Simulation summary

* MoSSe (No. 186): r2SCAN+D3(BJ)-ATM cell volume per atom 19 Å3/atom
* thortveitite-type indium digermanate: PBEsol me* 0.24 m₀
* tin(IV) sulfide (SnS₂) (No. 194): PBE+D3(BJ) ΔE (vs. Fd3̄m phase) 273.1 meV atom⁻¹
* sodium metaantimonite (NaSbO₂) (No. 99), biaxially strained by -1% in the (110) plane: PBEsol average nearest-neighbor distance 2.135 angstrom, minimum first-shell coordination distance d_min of Sb 2.086 angstrom, longest Sb bond length in the first coordination shell 2.086 angstrom
* Ag₃Au₃Pb₂ (No. 160): PET-OMat-S (machine-learned potential) lowest q = 0 optical phonon frequency ν_opt (minus sign if imaginary) 17.00 1/cm
* chalcopyrite copper gallium disulfide, biaxially strained by -1.2% in the (100) plane: r2SCAN lattice parameter c 10.38 angstrom, volumetric mass density 4.452 g/cc, average nearest-neighbor distance 2.287 angstrom, minimum first-shell coordination distance d_min of S 2.286 angstrom, longest S bond length in the first coordination shell 2.288 angstrom, ε⊥ (normal to the (100) plane) 1.428 % [lab value: unstrained CuGaS2 (I-42d): density = 4.45 g/cm³ (single crystal); unstrained CuGaS2 (tetragonal, I-42d): a = 5.36, c = 10.49 Å]
* SeTeZn₂ (No. 156), biaxially strained by -1.5% in the (112̄0) plane: r2SCAN (remark: without LO-TO splitting) maximum zone-center phonon frequency (no LO-TO splitting) 219 1/cm
* indium(II) telluride (InTe) (No. 12), biaxially strained by +0.75% in the (001) plane: PBE+D3 (remark: doubtful: it relaxed to a cell whose proportions differ from the given one's by over 8%) cell volume per atom 33 Å3/atom [lab value: unstrained InTe (Fm-3m): volume = 29.22 Å³/atom (diffraction)]
* Ge₂Si₂Sn (No. 8): HSE03 computed minimum direct energy gap 0.929 eV
* Sn4Ge9Si3 (Cm), -3% biaxial strain in the (100) plane: MACE-MPA-0 (machine-learned potential) cell volume per atom 24 Å3/atom
* AgAl₃ (No. 65): PBE cell volume per atom 17 Å3/atom
* Co₇Fe₃ (No. 38), biaxially strained by -2% in the (001) plane: PBEsol lattice constant a 3.963 angstrom, lattice parameter b 2.402 angstrom, lattice parameter c 21.61 angstrom, volumetric mass density 9.366 g/cc, average nearest-neighbor distance 2.402 angstrom, minimum first-shell coordination distance d_min of Fe 2.402 angstrom
* Nb2AsP (Imm2): PET-OMat-S (machine-learned potential) lowest q = 0 optical phonon frequency ν_opt (minus sign if imaginary) 154.7 1/cm
* yttrium monoaluminate (YAlO₃) (No. 155): PBE (remark: doubtful) hole eff. mass (directional harmonic avg.) 1.733 m₀
* CuNiRhRu (No. 216): PBEsol average Fermi velocity 1.824 10⁵ m/s
* S₄SnZr, freestanding sheet, in-plane uniaxial ε = +1.6%, ⊥ shortest lattice translation: rev-vdW-DF2 E_vac − E_VBM 6.7 eV
* OZr₃ (No. 167), +1.5% [0001] uniaxial strain: PBE strain energy 1.983 meV atom⁻¹, axial stress under uniaxial loading (tensile positive) 2.363 GPa
* Ba₂O₉SrTi₃ (No. 99): AM05 computed minimum direct energy gap 2.357 eV
* B3NP2 (P3m1), +1.5% uniaxial strain along [11-20]: PBE hole eff. mass (directional harmonic avg.) 0.348 m₀, strain energy 2.057 meV atom⁻¹, axial stress under uniaxial loading (tensile positive) 4.545 GPa
* rock-salt mercuric selenide (No. 225): PBEsol density of states N(E) averaged over approximately EF ± 0.2 eV 0.515 states/eV per atom, average Fermi velocity 6.902 10⁵ m/s, ΔE (vs. P3121 phase) 0.16 meV atom⁻¹
* germanium monoselenide (GeSe), freestanding sheet, same cell size and shape as SnSe: PBEsol computed VBM–CBM gap 1.4 eV
* AlSiW₆ (No. 200): PBE ΔEf -0.1 eV/atom
* Au4NiIn2Sn (Pmm2): PBEsol volumetric mass density 13.00 g/cc, average nearest-neighbor distance 2.727 angstrom, lattice constant a 3.369 angstrom, lattice parameter b 4.319 angstrom, lattice parameter c 10.49 angstrom, mean bond length between the Ni site and its 7 nearest neighbours 2.758 angstrom
* Lu2GaScS6 (P-6m2): LDA ΔEf -1.6 eV/atom